DFT results

crystal	symmetry	case	theory	remark	result	experiment
ordered Zr0.8Ti0.2C	#12	-	PET-MAD-S 1.6 (machine-learned potential)	-	lowest zone-centre optic mode frequency (negative when imaginary) 161.8 cm⁻¹	-
AlGa5Se3S3	-	2D sheet	PET-OMAD-S (machine-learned potential)	-	ω_max(Γ) of the simulation cell 408.4 cm⁻¹; enthalpy of mixing from the two-dimensional end members Ga2SeS and Al2SeS of the same structure type -4.526 meV/atom	-
silica	#9	(010) surface, film 8.7 angstroms in thickness	PBE+D3	-	electron affinity (EA) 4.88 eV	SiO2 (amorphous): electron affinity = 0.9 eV (300 K, approximate)
zinc-blende ZnSe	F-43m	(110) surface, 8.0 Å film	HSE06	-	calculated lowest direct band-gap energy E_dir 3.042 eV	bulk ZnSe (zincblende, F-43m): band gap = 2.67 eV
Li5In4	P-3m1	(0001) surface, 8.8 Å film	PBEsol	-	E_surf 0.66 J m-2	-
Al2SeS	-	sheet	HSE03	-	calculated largest energy gap near the Fermi level 2.652 eV; calculated gap between the highest occupied and lowest unoccupied levels 2.652 eV	-
InGaS2	-	neutral In vacancy in a sheet, 36-atom cell, from the pure elements	MACE-MPA-0 (machine-learned potential)	-	formation energy E_f 2.47 eV	-
Co2B	I4/mcm	-	LDA	-	average DOS within approximately ±0.4 eV of the Fermi level 1.132 states/eV per atom; spin polarization P close to the Fermi level -46.41 %; maximum site-projected spin moment 0.911 μ_B	ordered moment = 0.764 μB (for Co, saturation magnetization)
ordered Ga0.5Al0.5N	#156	(11-20) surface, film 4.7 angstroms in thickness	LDA	-	electron affinity (EA) 4.20 eV	-
ZrS2	-	sheet	PBEsol	-	ionization potential (IP) 6.37 eV	-
MnFeNi	I4mm	(110) surface, 8.6 Å film	r²SCAN+rVV10	-	magnetic moment per atom 2.42 μB/atom	-
ordered AlAs0.5Sb0.5	#115	substitutional tin on the antimony site, site fraction 1/8	LDA	doubtful: it includes the strain energy of another functional's geometry	energy of substitution 1.31 eV	-